DFT results

When CdZn2S3 in I-4m2 is calculated with PBE0, the calculated minimum direct band gap is 3.436 eV. When SrMn₂As₂ in I4/mmm, No. 139 (under an applied pressure of 0.5 GPa) is calculated with hybrid DFT (HSE06), the magnetic moment per atom is 0.0 μB/atom. When Al₃GaS₃Se₃ in R3, No. 146 is calculated with hybrid DFT (HSE06), the calculated minimum direct band gap is 2.039 eV and the hole effective mass (harmonic mean over directions) is 0.841 m0. We ran mBEEF on BaLaPd₂As₂ in P-3m1, No. 164 and found that its electronic DOS in a window of about ±0.2 eV centered on the Fermi energy is 0.257 states/eV per atom. When AcHgO₆I in P312, No. 149 (+1.5% equibiaxial strain in (0001)) is calculated with hybrid DFT (HSE06), the calculated bandgap energy is 3.0 eV. When PdAu2Zn in I-4m2 is calculated with MACE-MPA-0 (machine-learned potential), the bulk modulus is 129 GPa. When Zr4Nb4Al3Ga in Amm2 is calculated with PBEsol+DMFT, the largest long-lived d-shell local moment in the paramagnetic state is 0.118 μ_B, the largest equal-time local magnetic moment of any d shell is 1.739 μ_B and the quasiparticle mass enhancement is 1.069. We ran HSE12 on Cs₄Ca₂Te₃S in Cm, No. 8 and found that its electron effective mass is 0.31 m0. When skippenite (Bi₂Se₂Te) is calculated with DFT (LDA) (remark: without LO-TO splitting), the highest-frequency Γ mode without LO–TO splitting is 170 cm-1. Experiment gives it a highest zone-centre phonon of 159 cm⁻¹ (rhombohedral tetradymite-type, 300 K, polarised micro-Raman). We ran r2SCAN+D3(BJ) on As₄Se₃SCl₄ in Cm, No. 8 and found that its mean separation ⟨d⟩ between sulfur and its 3 closest neighbors is 2.443 Å and its mean separation ⟨d⟩ between selenium and its 3 closest neighbors is 2.579 Å. We ran PBE0 on Ca₂SeF₂ in Fmmm, No. 69 and found that its volume per atom is 18 Å³ per atom. We ran PBEsol+DMFT on AgCuO₂ in Pmmm, No. 47 and found that its largest long-lived d-shell local moment in the paramagnetic state is 0.385 μ_B, its largest equal-time local magnetic moment of any d shell is 0.844 μ_B and its quasiparticle mass enhancement is 1.931. When Zr4PdAg in I422 is calculated with DFT (PBEsol), the heat of formation is -0.2 eV per atom. We ran LAK on Th₄N₄Br₃Cl in I4mm, No. 107 and found that its electron effective mass is 0.77 m0. When LaPd2 in Fd-3m is calculated with PBEsol+DMFT, the largest long-lived d-shell local moment in the paramagnetic state is 0.015 μ_B, the largest equal-time local magnetic moment of any d shell is 0.722 μ_B and the quasiparticle mass enhancement is 1.015. When TiIrRhPt in Pmmm, No. 47 is calculated with WC+SOC, the electronic DOS in a window of about ±0.2 eV centered on the Fermi energy is 0.521 states/eV per atom and the mean magnitude of the group velocity on the Fermi surface is 4.980 10⁵ m/s.